Formula  Space group  Case  expt.  Method  Remark  Result
intermetallic MoCu2Al  Cmmm, no. 65  -  -  r2SCAN+rVV10  -  calculated energy band gap 0.00 eV
LaCdSi (lanthanum cadmium silicide)  P6_3/mmc, no. 194  -  -  r2SCAN  without LO-TO splitting  highest Γ-point phonon frequency 301 cm⁻¹
ordered Ba0.5Ca0.5N2  C2, no. 5  -3% biaxial strain in (001), no Poisson relaxation  -  PBEsol  without LO-TO splitting  highest Γ-point phonon frequency 1612 cm⁻¹
intermetallic BaAuZnGa2  I-4m2, no. 119  -  -  rMS-RPBEl  -  average volume per atom 22.7 Å3/atom
α-nickel sulphide  P6_3/mmc, no. 194  -  volume = 13.60 Å³/atom (diffraction)  PET-OMat-S (machine-learned potential)  -  average volume per atom 13.3 Å3/atom
SrMgCuSi2 (strontium magnesium copper silicide)  I-4m2, no. 119  -  -  PBEsol  -  elastic tensor component C33 141.5 GPa; elastic tensor component C44 59.52 GPa; direction-averaged Drude plasma frequency 4.315 eV; ħω_p,ab 4.517 eV; Drude plasma energy ħω_p along the c axis 3.881 eV; direction-averaged ρλ 20.39 10⁻¹⁶ Ω m²
sodium tetraiodoindate  I-4, no. 82  -  -  r2SCAN  -  harmonic mean of the directional hole effective masses 1.308 m_e
GaAl2BP4  Pm, no. 6  -  -  PET-OMAD-S (machine-learned potential)  -  ΔEf -0.37 eV per atom
Ir10CoNi  I4/mmm  -  -  PBEsol+SOC  -  net spin moment 0.17 μ_B/atom
intermetallic LaPtCuGa  R3m, no. 160  -  -  PBEsol  -  electrical resistivity at 300 K 30.1 μΩ·cm
RuPSe  P2_1/c, no. 14  at 6 GPa  -  PET-MAD-S 1.6 (machine-learned potential)  -  average volume per atom 15.9 Å3/atom
Zr3C2S  P6_3/mmc, no. 194  -  -  r2SCAN  -  unit cell dimension a 3.410 Å; c 17.56 Å; mass density 6.194 g/cm³; nearest-neighbor distance averaged over all atoms 2.369 Å